{"formula": "InGa7Te3Se5", "sg": "P3m1", "case": "+1.12% shear strain between [11-20] and [0001]", "xc": "PBE0@PBE", "calculated smallest direct gap [eV]": 1.448}
{"formula": "orthorhombic Hf3SnO8", "sg": "Pmmm", "xc": "HSE03", "calculated smallest direct gap [eV]": 3.311}
{"formula": "CuAu-ordered GaAlAs2", "sg": "P-4m2", "xc": "GW (G₀W₀@PBE)", "calculated smallest direct gap [eV]": 1.346}
{"formula": "Al3GaN4", "sg": "Pm-3m", "case": "+1.5% biaxial strain in the (001) plane", "measured": "Al3GaN4 (alloy, P63mc): band gap 5.2 eV (film, doped, 295 K, photoluminescence)", "xc": "PBEsol", "calculated smallest direct gap [eV]": 1.748}
{"formula": "tetragonal CsAuCl3 perovskite", "sg": "I4/mmm", "xc": "PBE0@PBE", "calculated smallest direct gap [eV]": 1.999}
{"formula": "brownmillerite Sr2In2O5", "sg": "Ima2", "xc": "HSE06@PBE", "calculated smallest direct gap [eV]": 2.193}
{"formula": "monoclinic MgZn3O4", "sg": "Cm", "measured": "Mg0.25Zn0.75O (alloy, wurtzite, P63mc): band gap 3.8 eV (film, 300 K, optical absorption)", "xc": "PBE", "calculated smallest direct gap [eV]": 1.277}
{"formula": "caesium silver indium chloride double perovskite", "xc": "PBEsol", "calculated smallest direct gap [eV]": 0.789}
{"formula": "monoclinic stannic oxide", "sg": "C2/m", "measured": "SnO2 (rutile, P42/mnm): band gap 3.7 eV (0 K)", "xc": "PBE", "calculated smallest direct gap [eV]": 0.923}
{"formula": "InGaS2", "case": "2D sheet", "xc": "HSE06@PBE", "calculated smallest direct gap [eV]": 3.052}
{"formula": "B1 indium(III) nitride", "case": "on the lattice of ZrN", "measured": "unstrained InN (P63mc): band gap 0.7 eV (photoluminescence)", "xc": "PBE", "calculated smallest direct gap [eV]": 1.072}
{"formula": "perovskite SrTaNO2", "sg": "I4/mcm", "case": "+4.5% biaxial strain in the (100) plane", "measured": "unstrained SrTaNO2 (tetragonal perovskite, I4/mcm): band gap 2.1 eV (powder, diffuse reflectance)", "xc": "HSE06+D3(BJ)", "calculated smallest direct gap [eV]": 1.850}
{"formula": "MgCdHF3", "sg": "Cmcm", "case": "at 6 GPa", "xc": "PBEsol", "calculated smallest direct gap [eV]": 4.867}
{"formula": "trigonal ZrPtS4", "sg": "P-3m1", "xc": "HSE06@PBE", "calculated smallest direct gap [eV]": 2.038}
{"formula": "K2Se", "sg": "Fm-3m", "case": "on the lattice of K2Te", "xc": "HSE06", "calculated smallest direct gap [eV]": 2.431}
{"formula": "orthorhombic Pb2GaNbO6", "sg": "Amm2", "xc": "LDA", "calculated smallest direct gap [eV]": 1.817}